According to r²SCAN+SOC, L12 VPt3 (remark: doubtful) has a net magnetic moment μ of 0.34 Bohr magnetons per atom. As measured, it has a saturation moment per atom of 0.025 μB (4.2 K, high-field magnetization to 150 kOe).

According to rVV10, Mn3FeCo4 (space group P4/mmm) has a net magnetic moment μ of 2.10 Bohr magnetons per atom.